Compound & Space group & System & Functional & Cell volume per atom [A^3/atom] & experiment \\
\hline
Pb & Fm$\bar{3}$m, No. 225 & - & r2SCAN+rVV10 & 30.5 & volume 30.33 Å³/atom (diffraction) \\
Y$_{2}$Ni$_{3}$ & Cmce, No. 64 & - & r²SCAN & 17.3 & - \\
Au8Br8Cs8I15Os & Cm & - & r2SCAN+rVV10 & 38.9 & - \\
NaSn$_{4}$Se$_{5}$ & I4/m, No. 87 & - & r2SCAN+rVV10 & 25.8 & - \\
Ta$_{24}$B$_{6}$OTe$_{47}$ & Pm, No. 6 & no spin & r2SCAN+rVV10 & 26.1 & - \\
BeGeAsP & Cc, No. 9 & - & r²SCAN & 18.6 & - \\
CsNaS & P4/nmm, No. 129 & - & r²SCAN & 30.3 & volume 30.43 Å³/atom (diffraction) \\
Sc$_{2}$CSe & P6$_{3}$/mmc, No. 194 & - & HSE06 & 16.3 & - \\
cubic ordered Ga$_{0.875}$Al$_{0.125}$Bi & F$\bar{4}$3m, No. 216 & - & r²SCAN & 32.1 & - \\
Ni$_{5}$Rh$_{6}$ & P$\bar{1}$, No. 2 & - & r2SCAN+rVV10 & 12.4 & - \\
Y$_{7}$Mn$_{8}$TiTe$_{8}$O$_{48}$ & P$\bar{1}$, No. 2 & - & r2SCAN+U & 12.3 & - \\
Bi$_{2}$CuFeO$_{6}$ & P2$_{1}$/c, No. 14 & - & r2SCAN+U & 11.7 & - \\
Gd2ICl5 & Pm & - & r²SCAN & 29.0 & - \\
Zn$_{2}$SnSiN$_{4}$ & Pmn2$_{1}$, No. 31 & - & r2SCAN+rVV10 & 11.7 & - \\
LiTi$_{7}$Al$_{24}$ & P4/mmm, No. 123 & - & r²SCAN & 15.7 & - \\
Ti$_{5}$TaC$_{5}$O & C2/m, No. 12 & - & r²SCAN & 10.2 & - \\
Al$_{15}$VW$_{8}$O$_{48}$ & P312, No. 149 & - & HSE06 & 9.3 & - \\
W$_{3}$TeO$_{12}$ & P1, No. 1 & - & r²SCAN & 12.6 & - \\
Ti$_{6}$O & P$\bar{3}$1m, No. 162 & no spin & r²SCAN & 15.2 & Ti6O (P-31m): volume 15.43 Å³/atom (diffraction) \\
Au$_{5}$Al$_{4}$ & Immm, No. 71 & - & r²SCAN & 16.5 & - \\
Y12Ni6Pb & Im-3 & - & r2SCAN+rVV10 & 24.1 & - \\
CrCd$_{8}$Ge$_{7}$P$_{16}$ & I$\bar{4}$, No. 82 & - & r2SCANh & 22.3 & - \\
Ni$_{5}$Zn & Cmmm, No. 65 & - & r²SCAN & 10.8 & - \\
La3PbC & Pm-3m & - & r2SCAN+rVV10 & 28.4 & - \\
HfMo$_{2}$ & P6$_{3}$/mmc, No. 194 & - & r²SCAN & 17.9 & HfMo2 (Fd-3m): volume 17.90 Å³/atom (diffraction) \\
1T-ZrTe$_{2}$ & P$\bar{3}$m1, No. 164 & - & rev-vdW-DF2 & 29.8 & - \\
Fe$_{4}$Pt & I4/m, No. 87 & - & r²SCAN & 12.6 & - \\
Hf$_{3}$MoZn$_{2}$ & Cmmm, No. 65 & - & r²SCAN & 18.1 & - \\
VW7Se16 & P-6m2 & - & r2SCAN+rVV10 & 20.5 & - \\
Ba7Sr8Mg(O2)16 & P1 & - & r²SCAN & 15.5 & - \\
In2Se & P-3m1 & - & r2SCAN+rVV10 & 26.7 & - \\
AgPS & Pnma & - & r²SCAN & 20.8 & - \\